Relaxed structures from a DFT study of Mn on B's site in BP (F-43m)

They can include metastable forms and reference structures, such as a clean host or a free molecule. Learned potentials proposed many of the starting structures, and made any amorphous part.

A periodic cell (B26MnP27, charge +3, net moment 3 μB), relaxed in DD-RSH-CAM:
54
Lattice="-6.8043 0 6.8043 0 6.8043 6.8043 -6.8043 6.8043 0" pbc="T T T"
B -2.288 2.312 0.039
B -4.496 4.517 0.039
B -4.553 6.774 2.249
B -2.292 0.043 2.316
B -4.524 2.282 2.287
B -0.026 2.257 2.253
B -6.766 4.512 2.317
B -2.265 4.541 2.28
P -3.39 3.414 3.41
P -5.665 5.678 3.427
P -7.928 7.946 3.426
B -4.5 0.04 4.524
B -6.766 2.307 4.525
B -2.262 2.281 4.542
B -4.522 4.544 4.541
B -9.068 4.542 4.55
B -6.796 6.813 4.553
B -4.532 9.08 4.553
P -5.666 3.435 5.669
P -7.932 5.678 5.673
P -3.446 5.697 5.688
P -10.176 7.942 5.669
P -5.665 7.943 5.678
P -7.912 10.161 5.688
Mn -0.851 5.955 5.967
B -4.563 2.244 6.753
B -6.798 4.555 6.811
B -9.057 6.81 6.811
B -4.537 6.833 6.833
B -6.778 9.069 6.834
B -9.117 11.295 6.828
P -7.93 3.431 7.938
P -10.18 5.677 7.937
P -5.668 5.682 7.938
P -7.93 7.941 7.938
P -3.401 7.954 7.949
P -5.658 10.208 7.95
P -12.403 8.015 8.012
P -10.231 10.184 7.982
P -8.03 12.384 8.171
B -4.541 4.551 9.078
B -6.781 6.829 9.071
B -9.059 9.07 9.078
P -7.92 5.688 10.157
P -10.229 7.971 10.186
P -5.661 7.95 10.207
P -12.449 10.186 10.185
P -7.938 10.21 10.219
P -10.204 12.474 10.217
B -9.106 6.842 11.299
B -13.569 11.308 11.302
P -8.038 8.164 12.382
P -12.255 12.373 12.379
P -10.199 10.216 12.484

A periodic cell (B26MnP27, charge +4, net moment 2 μB), relaxed in DD-RSH-CAM with forces of up to 0.13 eV/Å left:
54
Lattice="-6.8043 0 6.8043 0 6.8043 6.8043 -6.8043 6.8043 0" pbc="T T T"
Mn -6.805 6.807 0.193
B -2.307 0.031 2.283
B -6.782 4.499 2.283
B -4.496 6.776 2.283
P -3.401 3.403 3.4
P -5.678 5.676 3.405
P -7.929 7.934 3.405
B -4.532 0.038 4.519
B -6.775 2.272 4.52
B -2.264 2.268 4.508
B -4.539 4.538 4.509
B -0.028 4.534 4.52
B -6.804 6.805 4.518
B -2.271 6.768 4.519
P -5.673 3.426 5.663
P -7.934 5.675 5.675
P -3.428 5.672 5.662
P -10.179 7.939 5.662
P -5.673 7.936 5.675
P -7.934 10.185 5.663
B -4.495 2.308 6.738
B -2.308 4.498 6.738
B -6.801 4.545 6.782
B -9.064 6.807 6.783
B -4.543 6.804 6.783
B -6.806 9.066 6.783
P -7.935 3.415 7.933
P -10.191 5.67 7.932
P -5.673 5.675 7.945
P -7.934 7.936 7.945
P -3.416 7.941 7.932
P -5.672 10.195 7.933
P -10.206 10.208 7.972
P -12.221 8.188 8.14
P -8.19 12.226 8.14
B -9.069 4.537 9.048
B -4.538 9.073 9.048
B -6.825 2.308 9.087
B -4.549 4.549 9.074
B -6.804 6.805 9.051
B -9.059 9.062 9.074
P -7.937 5.668 10.196
P -10.193 7.942 10.232
P -5.67 7.942 10.196
P -12.473 10.22 10.231
P -7.938 10.195 10.231
P -10.218 12.473 10.232
B -11.336 9.079 11.34
B -9.075 11.337 11.34
P -8.073 8.07 12.328
P -12.339 12.346 12.33
P -10.206 10.208 12.499
B -9.087 9.088 13.601
B -11.325 11.327 13.601

A periodic cell (B26MnP27, net moment 2 μB), relaxed in DD-RSH-CAM:
54
Lattice="-6.8043 0 6.8043 0 6.8043 6.8043 -6.8043 6.8043 0" pbc="T T T"
B -2.323 2.324 0.019
B -4.48 4.483 0.019
B -2.279 0.009 2.28
B -4.543 2.262 2.292
B -0.009 2.275 2.274
B -6.794 4.532 2.274
B -2.26 4.545 2.292
B -4.524 6.798 2.28
P -3.401 3.403 3.409
P -5.671 5.675 3.397
P -7.936 7.936 3.397
B -6.813 2.306 4.529
B -9.069 4.539 4.541
B -4.54 4.543 4.546
B -11.308 6.797 4.532
B -6.804 6.805 4.54
B -2.299 6.814 4.532
B -9.067 9.068 4.546
B -4.538 9.072 4.541
B -6.794 11.304 4.529
P -5.673 3.411 5.673
P -7.936 5.673 5.667
P -3.41 5.676 5.673
P -10.197 7.935 5.673
P -5.672 7.938 5.667
P -7.934 10.2 5.673
B -4.521 2.283 6.8
B -6.806 4.543 6.816
B -2.282 4.524 6.8
B -9.065 6.803 6.817
B -4.542 6.808 6.817
B -6.801 9.068 6.816
P -7.944 3.412 7.939
P -10.196 5.666 7.94
P -5.672 5.673 7.945
P -7.935 7.938 7.945
P -3.411 7.945 7.94
P -10.206 10.208 7.934
P -5.664 10.199 7.939
P -12.4 8.007 8.015
P -8.011 12.408 8.015
B -6.804 6.805 9.092
B -9.07 9.075 9.081
B -11.341 11.34 9.081
P -7.929 5.679 10.227
P -10.212 7.933 10.198
P -5.679 7.932 10.227
P -12.485 10.194 10.192
P -7.927 10.221 10.192
P -10.2 12.482 10.198
P -8.126 8.138 12.37
P -12.286 12.277 12.37
P -10.206 10.207 12.481
Mn -6.804 6.805 13.471

A periodic cell (B26MnP27, net moment 4 μB), relaxed in DD-RSH-CAM:
54
Lattice="-6.8043 0 6.8043 0 6.8043 6.8043 -6.8043 6.8043 0" pbc="T T T"
Mn -6.804 6.805 0.003
B -2.294 0.013 2.304
B -0.01 2.298 2.304
B -6.793 4.508 2.305
B -4.509 6.794 2.305
P -3.401 3.403 3.397
P -5.67 5.671 3.409
P -7.937 7.939 3.409
B -9.072 4.536 4.541
B -4.535 4.536 4.546
B -6.804 6.805 4.546
B -9.073 9.074 4.546
B -4.535 9.075 4.541
P -5.678 3.404 5.664
P -7.939 5.671 5.668
P -3.401 5.679 5.664
P -10.207 7.931 5.664
P -5.668 7.94 5.668
P -7.929 10.207 5.663
B -4.529 2.278 6.787
B -6.804 4.538 6.81
B -2.273 4.529 6.787
B -9.073 6.804 6.81
B -4.534 6.807 6.81
B -6.803 9.073 6.81
P -7.94 3.401 7.928
P -10.211 5.668 7.928
P -5.67 5.673 7.934
P -7.937 7.938 7.934
P -3.396 7.942 7.928
P -10.206 10.208 7.939
P -5.668 10.21 7.928
P -12.336 8.08 8.117
P -8.075 12.335 8.117
B -9.071 4.539 9.071
B -4.54 4.542 9.081
B -6.804 6.805 9.075
B -9.067 9.069 9.081
B -4.537 9.072 9.071
P -7.937 5.671 10.199
P -10.202 7.923 10.209
P -5.67 7.94 10.199
P -12.492 10.211 10.208
P -7.92 10.204 10.208
P -10.21 12.492 10.209
B -6.799 4.51 11.31
B -9.097 6.808 11.31
B -4.51 6.803 11.31
B -6.808 9.101 11.31
P -8.086 8.092 12.319
P -12.325 12.323 12.319
P -10.206 10.208 12.487
B -9.096 9.101 13.598
B -11.315 11.314 13.598

A periodic cell (B26MnP27, charge -1, net moment 3 μB), relaxed in DD-RSH-CAM with forces of up to 0.15 eV/Å left:
54
Lattice="-6.8043 0 6.8043 0 6.8043 6.8043 -6.8043 6.8043 0" pbc="T T T"
B -6.784 4.513 2.301
B -9.081 6.81 2.303
B -4.512 6.786 2.303
B -6.809 9.083 2.301
P -3.394 3.396 3.395
P -5.66 5.66 3.413
P -7.933 7.936 3.413
B -6.796 6.798 4.546
B -4.521 4.526 4.557
B -9.072 9.07 4.557
P -5.674 3.391 5.662
P -7.933 5.66 5.659
P -3.386 5.675 5.665
P -10.206 7.921 5.664
P -5.659 7.935 5.659
P -7.919 10.205 5.662
B -6.799 4.53 6.807
B -9.066 6.794 6.808
B -4.527 6.801 6.808
B -11.338 9.063 6.804
B -6.793 9.066 6.807
B -9.059 11.337 6.805
P -7.929 3.389 7.923
P -10.208 5.664 7.922
P -5.661 5.663 7.928
P -7.931 7.933 7.928
P -3.384 7.932 7.922
P -10.198 10.2 7.928
P -5.663 10.207 7.923
P -12.389 8.011 8.1
P -8.008 12.389 8.101
B -9.066 4.529 9.065
B -6.796 6.798 9.071
B -9.062 9.064 9.075
B -4.526 9.067 9.065
B -11.335 11.336 9.075
P -7.93 5.661 10.189
P -10.199 7.918 10.189
P -5.663 7.934 10.189
P -12.482 10.196 10.187
P -7.914 10.204 10.187
P -10.197 12.482 10.19
B -9.097 6.801 11.298
B -11.329 9.07 11.337
B -6.801 9.103 11.299
B -13.596 11.297 11.299
B -9.068 11.33 11.337
B -11.3 13.599 11.298
P -8.093 8.103 12.29
P -12.304 12.297 12.29
P -10.198 10.2 12.484
Mn -6.797 6.798 13.518
B -9.089 9.094 13.592
B -11.308 11.306 13.592

A periodic cell (B26MnP27, charge -1, net moment 5 μB), relaxed in DD-RSH-CAM:
54
Lattice="-6.8043 0 6.8043 0 6.8043 6.8043 -6.8043 6.8043 0" pbc="T T T"
Mn -6.797 6.798 0.045
P -3.394 3.396 3.385
P -5.665 5.666 3.385
P -7.928 7.93 3.385
B -4.53 4.533 4.532
B -6.796 6.798 4.532
B -9.062 9.063 4.532
P -5.664 3.392 5.656
P -7.931 5.663 5.658
P -3.388 5.665 5.656
P -10.204 7.931 5.656
P -5.661 7.932 5.658
P -7.928 10.204 5.656
B -6.794 4.53 6.8
B -9.066 6.799 6.8
B -4.527 6.797 6.8
B -11.302 9.1 6.801
B -6.798 9.066 6.8
B -9.095 11.3 6.801
P -7.928 3.39 7.921
P -10.205 5.666 7.922
P -5.66 5.663 7.928
P -7.932 7.933 7.928
P -3.387 7.93 7.922
P -10.198 10.2 7.899
P -5.665 10.206 7.921
P -12.309 8.091 8.085
P -8.088 12.309 8.085
B -9.061 4.533 9.061
B -11.301 6.8 9.102
B -6.796 6.798 9.068
B -13.598 9.098 9.099
B -9.065 9.067 9.071
B -4.532 9.063 9.061
B -11.331 11.333 9.071
B -6.798 11.303 9.099
B -9.095 13.601 9.102
P -7.93 5.664 10.197
P -10.193 7.91 10.2
P -5.663 7.932 10.197
P -12.488 10.205 10.199
P -7.909 10.195 10.199
P -10.203 12.49 10.2
B -9.087 6.811 11.311
B -11.332 9.067 11.337
B -6.809 9.089 11.313
B -13.588 11.311 11.313
B -9.064 11.333 11.337
B -11.31 13.589 11.311
P -8.064 8.067 12.323
P -12.333 12.333 12.324
P -10.198 10.2 12.477
B -9.085 9.089 13.588
B -11.312 11.311 13.588

A periodic cell (B26MnP27, charge +1, net moment 1 μB), relaxed in DD-RSH-CAM:
54
Lattice="-6.8043 0 6.8043 0 6.8043 6.8043 -6.8043 6.8043 0" pbc="T T T"
Mn -6.798 6.806 0.133
B -2.296 0.019 2.287
B -6.782 4.506 2.286
B -4.491 6.787 2.295
P -3.397 3.401 3.386
P -5.668 5.675 3.395
P -7.927 7.933 3.394
B -4.522 0.011 4.514
B -2.261 2.264 4.526
B -9.067 4.534 4.536
B -4.535 4.535 4.526
B -6.799 6.803 4.534
P -3.409 5.675 5.649
P -7.926 10.195 5.65
P -5.673 3.408 5.652
P -7.932 5.669 5.659
P -10.192 7.93 5.651
P -5.665 7.937 5.659
B -9.085 2.287 6.798
B -4.505 2.292 6.758
B -11.317 4.52 6.799
B -6.799 4.536 6.799
B -2.296 4.502 6.755
B -9.065 6.802 6.799
B -4.534 6.803 6.799
B -6.8 9.068 6.799
P -7.933 3.404 7.92
P -10.194 5.667 7.922
P -5.668 5.672 7.924
P -7.931 7.933 7.924
P -3.405 7.942 7.918
P -10.204 10.202 7.938
P -5.663 10.2 7.918
P -12.3 8.1 8.081
P -8.111 12.299 8.076
B -6.811 2.3 9.095
B -9.064 4.534 9.065
B -4.538 4.541 9.07
B -6.799 6.802 9.067
B -9.059 9.066 9.071
B -4.533 9.072 9.065
P -7.933 5.667 10.188
P -10.186 7.938 10.213
P -5.666 7.938 10.187
P -12.472 10.216 10.21
P -7.927 10.198 10.205
P -10.211 12.476 10.207
B -6.808 4.528 11.321
B -9.073 6.79 11.323
B -11.334 9.073 11.343
B -6.792 9.08 11.318
P -8.022 8.027 12.371
P -12.381 12.384 12.37
P -10.202 10.207 12.472

A periodic cell (B26MnP27, charge +1, net moment 3 μB), relaxed in DD-RSH-CAM with forces of up to 0.14 eV/Å left:
54
Lattice="-6.8043 0 6.8043 0 6.8043 6.8043 -6.8043 6.8043 0" pbc="T T T"
Mn -6.8 6.803 0.103
B -2.293 0.02 2.285
B -6.781 4.501 2.286
B -4.502 6.781 2.285
P -3.397 3.401 3.387
P -5.67 5.673 3.396
P -7.928 7.933 3.396
B -4.517 0.009 4.515
B -6.794 2.283 4.514
B -2.261 2.266 4.527
B -9.067 4.534 4.535
B -4.533 4.535 4.528
B -6.799 6.803 4.534
B -2.277 6.792 4.515
P -5.674 3.412 5.653
P -7.933 5.669 5.657
P -3.408 5.676 5.653
P -10.19 7.93 5.654
P -5.665 7.937 5.657
P -7.924 10.194 5.653
B -9.094 2.296 6.798
B -4.503 2.296 6.759
B -6.799 4.541 6.8
B -2.289 4.507 6.76
B -9.063 6.802 6.8
B -4.535 6.804 6.8
B -6.799 9.065 6.8
P -7.936 3.411 7.919
P -10.192 5.664 7.919
P -5.667 5.672 7.927
P -7.931 7.934 7.927
P -3.406 7.942 7.919
P -10.2 10.206 7.934
P -5.662 10.195 7.919
P -12.276 8.133 8.114
P -8.124 12.279 8.114
B -6.817 2.3 9.091
B -9.064 4.537 9.07
B -4.537 4.54 9.071
B -6.799 6.803 9.069
B -9.061 9.065 9.071
B -4.534 9.068 9.07
P -7.929 5.67 10.194
P -10.192 7.931 10.207
P -5.669 7.935 10.194
P -12.478 10.214 10.206
P -7.925 10.197 10.206
P -10.211 12.478 10.207
B -6.804 4.519 11.319
B -11.336 9.072 11.339
P -8.073 8.081 12.341
P -12.329 12.331 12.342
P -10.202 10.205 12.474
B -11.309 11.31 13.602

A periodic cell (B26MnP27, charge +2, atomic moments summing to 2 μB), relaxed in r2SCAN with forces of up to 0.12 eV/Å left:
54
Lattice="-6.8043 0 6.8043 0 6.8043 6.8043 -6.8043 6.8043 0" pbc="T T T"
B -4.523 4.524 0.001
Mn -6.803 6.806 0.138
B -2.298 0.03 2.294
B -4.532 2.274 2.264
B -0.02 2.303 2.296
B -6.783 4.503 2.295
B -2.271 4.533 2.264
B -4.505 6.777 2.294
P -3.401 3.403 3.394
P -5.677 5.676 3.408
P -7.93 7.935 3.408
B -4.525 0.033 4.519
B -6.779 2.278 4.52
B -2.266 2.27 4.528
B -9.069 4.539 4.547
B -4.537 4.536 4.528
B -0.024 4.529 4.521
B -6.804 6.805 4.541
B -2.278 6.773 4.519
B -4.539 9.072 4.547
P -5.675 3.42 5.662
P -7.936 5.674 5.668
P -3.421 5.675 5.661
P -10.186 7.936 5.662
P -5.672 7.937 5.668
P -7.932 10.191 5.662
B -9.085 2.283 6.805
B -4.503 2.302 6.758
B -6.804 4.543 6.804
B -2.3 4.505 6.758
B -9.067 6.804 6.804
B -4.54 6.807 6.804
B -6.804 9.068 6.804
P -7.936 3.414 7.924
P -10.195 5.67 7.924
P -5.673 5.677 7.929
P -7.934 7.934 7.929
P -3.412 7.941 7.924
P -5.671 10.197 7.924
P -10.206 10.208 7.963
P -12.305 8.109 8.08
P -8.107 12.306 8.08
B -4.547 4.549 9.073
B -6.804 6.805 9.067
B -9.06 9.062 9.073
P -7.937 5.67 10.183
P -5.67 7.941 10.183
P -10.197 7.951 10.214
P -12.464 10.219 10.215
P -7.948 10.196 10.215
P -10.215 12.464 10.214
P -8.026 8.022 12.359
P -12.386 12.393 12.359
P -10.206 10.207 12.469

A periodic cell (B26MnP27, charge -1, atomic moments summing to 0.7 μB), relaxed in r2SCAN:
54
Lattice="-6.8043 0 6.8043 0 6.8043 6.8043 -6.8043 6.8043 0" pbc="T T T"
B -2.313 2.309 0.019
B -4.503 4.496 0.019
B -4.547 2.264 2.299
B -6.819 4.531 2.296
B -2.268 4.54 2.299
B -9.082 6.798 2.296
B -4.537 6.811 2.296
B -6.8 9.078 2.297
P -3.407 3.402 3.427
P -5.68 5.675 3.408
P -7.939 7.934 3.408
B -6.826 2.301 4.545
B -11.318 6.79 4.548
B -2.302 6.818 4.547
B -6.793 11.308 4.546
B -9.077 4.537 4.561
B -4.55 4.544 4.561
B -6.81 6.804 4.558
B -9.069 9.065 4.561
B -4.543 9.071 4.561
P -5.679 3.403 5.687
P -7.943 5.672 5.688
P -3.409 5.673 5.686
P -10.21 7.936 5.686
P -5.676 7.936 5.689
P -7.94 10.205 5.687
B -6.81 4.538 6.831
B -9.078 6.804 6.831
B -4.541 6.804 6.831
B -11.339 9.08 6.822
B -6.81 9.071 6.831
B -9.084 11.333 6.822
P -10.211 10.207 7.944
P -7.943 3.4 7.954
P -10.213 5.669 7.955
P -5.676 5.672 7.961
P -7.944 7.936 7.961
P -3.406 7.939 7.955
P -12.45 7.97 7.991
P -5.676 10.208 7.954
P -7.973 12.442 7.991
B -6.81 6.804 9.108
B -9.08 9.074 9.094
B -11.344 11.338 9.094
P -7.938 5.674 10.242
P -10.218 7.934 10.214
P -5.681 7.934 10.242
P -12.484 10.199 10.212
P -7.94 10.214 10.212
P -10.206 12.479 10.214
P -8.073 8.075 12.425
P -12.353 12.34 12.428
P -10.212 10.207 12.499
Mn -6.811 6.807 13.506
